formula, symmetry, case, theory, remark, result, measured
Re14RuOs, #156, -, r²SCAN, -, compression modulus 382 GPa, -
Ti6SiC4, #63, -, isotropic Eliashberg theory in r2SCAN, -, isotropic Eliashberg Tc (r2SCAN) 0.0 K, -
AgScS2, #156, -, r2SCAN+rVV10, -, magnetization M 0.0 μ_B/atom, -
indium(II) sulfide, #10, "carriers: holes, level: amset-hse06, length: 16, thickness: 5, oxide: 1, gates: 2, supply: 0.7, off: -8", "DEVSIM, from AMSET on HSE06's bands", -, on-state current of the p-type transistor 694 μA/μm, -
Na4Ba3SrTi4Ta4O24, #160, -, r2SCAN+rVV10, -, ΔEf -3.2 eV/atom, -
Na6Cu3Ti2GeO12, P-1, -, r2SCAN+U, -, ΔEf -2.0 eV/atom, -
HfTaNb2C2N2, I4/mmm, -, linear response in PBEsol, -, electron-phonon coupling strength 1.12, -
LiCuSc2O2Se2, #115, "temperature: 600, bands: hse06, doping: 21", r2SCAN's bands fitted to HSE06's (without spin-orbit coupling), -, signed HSE06 gap of the bands employed (negative when valence and conduction bands overlap) 2.40 eV, -
CrRu, #51, -, r²SCAN, -, magnetization M 0.0 μ_B/atom, -
CaGa2AlON3, #156, temperature: 300, r²SCAN, -, "highest principal lattice thermal conductivity (LTC) at 300 K from an r2SCAN phonon BTE calculation 54.07 W/m·K; isotropic average of the lattice thermal conductivity tensor at 300 K without isotopic disorder (phonon Boltzmann equation, r2SCAN meta-GGA) 49.74 W/m·K; four-phonon contribution to the total scattering rate of heat-carrying phonons at 300 K (BTE, r2SCAN) 4.0 %; phonon mean-free-path at a normalised accumulated thermal conductivity of 0.5 at 300 K (Peierls–Boltzmann equation, r²SCAN) 77.5 nm; lattice thermal conductivity along the a axis at 300 K from the Boltzmann transport equation with r2SCAN 54.07 W/m·K; b-axis lattice thermal conductivity at 300 K from the Boltzmann transport equation with r2SCAN 54.07 W/m·K", -
Be2Si3C4, #115, -, r²SCAN, -, magnetization M 0.0 μ_B/atom, -
CsCN3, #2, -, HSE, without LO-TO splitting, highest-frequency Γ mode without LO–TO splitting 2209 cm^-1, -
hexagonal close-packed xenon, -, -, r2SCAN+rVV10, -, atomic volume 58 Å³/atom, -
Ge5P6Se5, #6, -, HSE, -, theoretical Eg (direct) 0.91 eV, -
orthorhombic nickel monogermanide, -, -, r²SCAN, -, shear modulus 70 GPa; Young's modulus of elasticity 182 GPa, -
SrBeAl(BO3)2F, #146, -, "r2SCAN, of the electrons alone, at long wavelengths", -, birefringence 0.110; optical index n 1.527, -
tetraindium triselenide, #58, -, r2SCAN+rVV10, -, compression modulus 34 GPa, -
CsBiO3, #221, -, r²SCAN, -, "vF (rms) 2.57 10⁵ m/s; intraband plasma frequency for a-axis polarisation 2.32 eV; ωp,b 2.32 eV; c-axis plasma frequency 2.32 eV", -
Tm2CdO2Cl4, #115, -, HSE, 4f levels left out, theoretical band gap Eg 4.5 eV, -
Li4Al20O31, #146, -, r²SCAN, -, shear modulus 128 GPa; Young's modulus of elasticity 318 GPa, -
Nb4CoSi, #124, -, r²SCAN, -, theoretical band gap Eg 0.0 eV, "band gap 0 eV (a metal, no gap)"
NaSrCdAlS4, Pc, -, r²SCAN, -, static k value 11, -
ThBi2, #129, -, r2SCAN+rVV10, -, mass density 11.30 g/cm^3; formation energy ΔEcp relative to the most competing phases -55 meV per atom; crystal binding energy relative to isolated atoms 4.47 eV/atom; density of states at the Fermi energy 0.35 per eV per atom, -
theta-aluminium oxide, #12, "temperature: 300, grain: 20", HSE, -, "κL along the highest-κL direction (BTE, HSE06, 300 K) 47.82 W/m·K; HSE06-BTE average κ_lat at 300 K with no isotope scattering 36.67 W/m·K; four-phonon scattering rate normalized to the total rate for heat-carrying phonons at 300 K (BTE at the HSE06 level) 3.3 %; phonon mean free path at 50% cumulative lattice thermal conductivity at 300 K (BTE, HSE06) 50.0 nm; a-axis lattice thermal conductivity at 300 K (BTE, HSE06) 27.36 W/m·K; HSE06-BTE κl ∥ b at 300 K 47.82 W/m·K", "Al2O3 (corundum, R-3c): thermal conductivity 0.3 W/(cm K) (in the basal plane, 298 K)"